DFT results

DFT-LDA run on zinc-blende ZnS [F-43m], +1.2% biaxial strain in the (001) plane finished: directional harmonic mean hole mass ⟨1/m_h*⟩⁻¹ = 0.344 m₀, energy difference ΔE with respect to the unstrained lattice = 1.670 meV per atom, mean in-plane stress (negative in compression) = 1.156 GPa [experiment: unstrained ZnS (zincblende, F-43m): hole mass 0.59 m_e (300 K)]
vdW-DF-cx run on Na2NiO2 [Immm] finished: total-energy difference E − E_P-3m1 = -296.2 meV per atom
SevenNet-l3i5+D3(BJ) (machine-learned potential) run on In2GaAlO6 [Cm], +1% biaxial strain in the (001) plane finished: energy difference ΔE with respect to the unstrained lattice = 1.727 meV per atom, mean in-plane stress (negative in compression) = 2.297 GPa
GGA-PBEsol run on PbFe2TiO6 (lead iron titanium oxide) [R3], -0.5% equibiaxial strain in (0001) finished: (0001) out-of-plane strain = 0.506 %
GGA-PBE run on rock-salt sodium fluoride [Fm-3m] (remark: doubtful; without LO-TO splitting) finished: ω_max(Γ) = 237 1/cm [experiment: highest zone-centre phonon 250.5 cm⁻¹]
rev-vdW-DF2 run on Au-Cu-Pt-Sn compound AuCuPtSn [F-43m] finished: mean density of states in a window of roughly ±0.2 eV centred on E_F = 0.429 states/eV per atom, average v_F = 8.352 10⁵ m/s
PBE0 run on w-boron arsenide finished: computed bandgap energy = 2.5 eV [experiment: BAs (zincblende, F-43m): band gap 1.82 eV]
GGA-PBE run on MgCdZnO3 (magnesium cadmium zinc oxide) [Imm2] (remark: doubtful) finished: relative permittivity ε_r (electronic contribution, averaged over directions) = 5.054, isotropically averaged refractive index n(λ → ∞) = 2.248
GGA-PBEsol run on YInN2 [C2/m], +2% uniaxial strain along [100] finished: d_max from Y to its first coordination shell = 2.446 angstrom, average Poisson strain = -0.466 %
DFT-LDA run on CsCl-type MgY finished: mean density of states in a window of roughly ±0.2 eV centred on E_F = 1.204 states/eV per atom, average v_F = 2.879 10⁵ m/s
SevenNet-l3i5 (machine-learned potential) run on SnGe3Si8 [P3m1], -1% uniaxial strain along [0001] finished: V/N = 22 Å^3/atom
PBE+D3 run on Cs2SrZnBr6 (cesium strontium zinc bromide) [I4/m] finished: computed direct band gap = 2.688 eV
DFT-LDA run on Sn2SeCTe5 [P3m1] finished: computed bandgap energy = 0.0 eV
PET-MAD-S 1.6 (machine-learned potential) run on zinc-blende SnGe finished: V/N = 29 Å^3/atom
SevenNet-0 (machine-learned potential) run on Mn-Pt-Ni compound Mn5PtNi4 [P4/mmm] (remark: without LO-TO splitting) finished: ω_max(Γ) = 233 1/cm
revTPSS run on PtNiGeSi [P21/m], ε_[010] = -1.5%, uniaxial finished: mean density of states in a window of roughly ±0.2 eV centred on E_F = 0.365 states/eV per atom
MACE-MPA-0 (machine-learned potential) run on CaYGaO4 (calcium yttrium gallium oxide) [I4mm] finished: heat of formation = -2.8 eV per atom
HSE06@PBE run on cubic perovskite lead hafnate, under an applied pressure of 6 GPa finished: computed direct band gap = 3.517 eV [experiment: PbHfO3 (perovskite, Pbam) at ambient pressure: band gap 3.4 eV (optical measurement)]
HSE06@PBE run on rock-salt RbI [Fm-3m] finished: computed direct band gap = 4.830 eV [experiment: optical gap 5.7 eV (lowest absorption peak)]
PBE+D3(BJ) run on CsRbBr2 (cesium rubidium bromide) [P4/mmm] (remark: doubtful) finished: directional harmonic mean hole mass ⟨1/m_h*⟩⁻¹ = 1.541 m₀
rev-vdW-DF2 run on CdSiSbCl [P3m1] finished: ρ = 4.333 g/cm3, mean nearest-neighbour (NN) spacing = 2.614 angstrom, lattice constant a = 4.237 angstrom, length of lattice vector c = 14.68 angstrom, first-shell ⟨d⟩ at the Sb site = 2.696 angstrom
SevenNet-0 (machine-learned potential) run on Pt2BeSi (platinum beryllium silicide) [Fm-3m] (remark: without LO-TO splitting) finished: ω_max(Γ) = 251 1/cm
SevenNet-l3i5 (machine-learned potential) run on Li16Nb2N8O [R-3] finished: heat of formation = -0.9 eV per atom
GGA-PBE run on zinc-blende gallium arsenide finished: G_H = 39.65 GPa, modulus of elasticity (Hill average) = 98.09 GPa, energy relative to wurtzite = -12.68 meV per atom [experiment: shear modulus 46.6 GPa, Young's modulus 120.4 GPa (zincblende, isotropic polycrystal average)]
GGA-PBEsol run on RuIrGeSi [Pmn21] finished: V/N = 14 Å^3/atom
PET-MAD-S 1.6 (machine-learned potential) run on boron phosphate (BPO4) [P1], -3% equibiaxial strain in (001) finished: energy difference ΔE with respect to the unstrained lattice = 9.903 meV per atom, mean in-plane stress (negative in compression) = -5.619 GPa
GGA-PBEsol run on LiInO2 [I41/amd], +3% biaxial strain in the (001) plane finished: (001) out-of-plane strain = -3.906 %
HSE06 hybrid DFT run on Sr2ZrTiO6 (strontium zirconium titanium oxide) [Pmm2] finished: computed bandgap energy = 4.1 eV
GGA-PBEsol run on NaVO2 (sodium vanadium oxide) [C2/m], +0.8% equibiaxial strain in (100) finished: mean density of states in a window of roughly ±0.4 eV centred on E_F = 0.561 states/eV per atom, maximum local spin moment = 1.478 μB, energy difference ΔE with respect to the unstrained lattice = 0.867 meV per atom, mean in-plane stress (negative in compression) = 1.993 GPa [experiment: unstrained NaVO2 (C2/m): ordered moment 0.98 μB (powder, for V)]
r2SCAN meta-GGA run on TaAl5 [P6322] (remark: doubtful) finished: mean density of states in a window of roughly ±0.4 eV centred on E_F = 0.427 states/eV per atom
PET-OMat-S (machine-learned potential) run on Mn-Fe-Ni compound MnFeNi6 [P4/mmm] finished: incompressibility = 170 GPa
GGA-PBE run on Ni-Ag-Sn compound Ni3Ag3Sn2 [Pm] finished: V/N = 17 Å^3/atom